{"formula": "Cs3Sb7", "sg": "R-3", "xc": "HSE06 hybrid DFT", "calculated minimum direct band gap [eV]": 1.48}
{"formula": "Cs₂PoTeO₆", "sg": "#225", "xc": "r2SCAN+rVV10", "average volume per atom [A^3/atom]": 15.3}
{"formula": "KMnF4", "sg": "C2/c", "xc": "r2SCAN+U", "average volume per atom [A^3/atom]": 14.3, "measured": "KMnF4 (P21/c): volume = 14.23 Å³/atom (diffraction)"}
{"formula": "Pb₃ZrTi₂O₉", "sg": "#25", "xc": "HSE06 hybrid DFT", "calculated E_gap [eV]": 3.39}
{"formula": "Heusler Mn₂VAl", "case": "double counting: fixed, kelvin: 600", "xc": "PBEsol+DMFT at 600 K with a fixed double counting, paramagnetic", "DMFT-calculated electronic gap of the paramagnet [eV]": 0.0, "DMFT mass enhancement": 2.0, "DMFT electronic specific heat coefficient per formula unit [mJ/(mol K²)]": 24.4, "largest dynamically screened local magnetic moment along a single axis in the paramagnetic phase (DMFT) [μB]": 0.9, "max. local √⟨m_z²⟩ (DMFT) [μB]": 2.12}
{"formula": "Li₂CoSe₂", "sg": "#72", "xc": "r2SCAN meta-GGA", "net spin moment [Bohr magnetons per atom]": 0.00}
{"formula": "Ni₂Cu₃Zn₂", "sg": "#166", "xc": "r2SCAN meta-GGA", "net spin moment [Bohr magnetons per atom]": 0.00}
{"formula": "Sr₃Ga₂N₄", "sg": "#52", "xc": "HSE06 hybrid DFT", "average volume per atom [A^3/atom]": 16.1}
{"formula": "TaNiB", "sg": "P-62m", "xc": "DFT (PBE)", "modulus of rigidity [GPa]": 139.2, "Young's modulus E [GPa]": 356}
{"formula": "Ra₂CoF₆", "sg": "#139", "xc": "r2SCAN linear response, Monte Carlo", "Néel temperature from linear-response theory [K]": 81}
{"formula": "RbCuCoF6", "sg": "C2/c", "xc": "r2SCAN meta-GGA", "highest magnetic moment on any atom [μB]": 2.97, "magnetization [T]": 0.00, "energy of the lowest non-ferromagnetic order relative to the ferromagnetic state [meV per magnetic atom]": -93}
{"formula": "PbFeF₆", "sg": "#148", "xc": "r2SCAN+U", "formation energy per atom [eV per atom]": -2.39}
{"formula": "LiMgP", "sg": "#186", "xc": "LAK", "mass density [g cm⁻³]": 1.89, "E_compound − E_competing phases [meV per atom]": 106}
{"formula": "LiMoSe₂", "sg": "#2", "xc": "r2SCAN meta-GGA", "mass density [g cm⁻³]": 6.11, "E_compound − E_competing phases [meV per atom]": 67, "atomisation energy per atom [eV per atom]": 3.97}
{"formula": "LiGaAsCl₇", "sg": "#186", "xc": "HSE06 hybrid DFT", "calculated minimum direct band gap [eV]": 5.05}
{"formula": "GdBi₂O₄Cl", "sg": "#123", "xc": "r2SCAN meta-GGA", "mass density [g cm⁻³]": 8.23, "E_compound − E_competing phases [meV per atom]": -90, "atomisation energy per atom [eV per atom]": 4.85}
{"formula": "Ba₂BiTe", "sg": "#12", "xc": "r2SCAN+rVV10", "mass density [g cm⁻³]": 5.99, "atomisation energy per atom [eV per atom]": 3.94, "density of states at the Fermi energy [per eV per atom]": 0.039}
{"formula": "Mn₃Pt₂", "sg": "#139", "xc": "DFT (PBE)", "net spin moment [Bohr magnetons per atom]": 0.00}
{"formula": "UPt2GaSi", "sg": "P4/nmm", "xc": "DFT (PBEsol)", "average linear CTE at 300 K from full quasi-harmonic PBEsol calculations [ppm/°C]": 12.8, "absolute ratio of negative- to positive-Grüneisen mode contributions to thermal expansion at 300 K (PBEsol) [%]": 0.0}
{"formula": "Mn₄TaS₈", "sg": "#166", "xc": "DFT (PBEsol)", "highest magnetic moment on any atom [μB]": 3.94, "magnetization [T]": 0.05, "absolute spin polarisation at the Fermi level [%]": 96}
{"formula": "NaGa₃O₂F₆", "sg": "#164", "xc": "r2SCAN0", "calculated minimum direct band gap [eV]": 7.64, "mass density [g cm⁻³]": 4.25, "E_compound − E_competing phases [meV per atom]": 49}
{"formula": "RbCuF₄", "sg": "#71", "xc": "r2SCAN meta-GGA", "calculated minimum direct band gap [eV]": 1.64}
{"formula": "K₃InBr₃Cl", "sg": "#221", "xc": "r2SCAN meta-GGA", "r2SCAN-calculated ε_inf": 3.35}
{"formula": "U₂Os₂C", "sg": "#47", "xc": "r2SCAN meta-GGA", "formation energy per atom [eV per atom]": -0.15}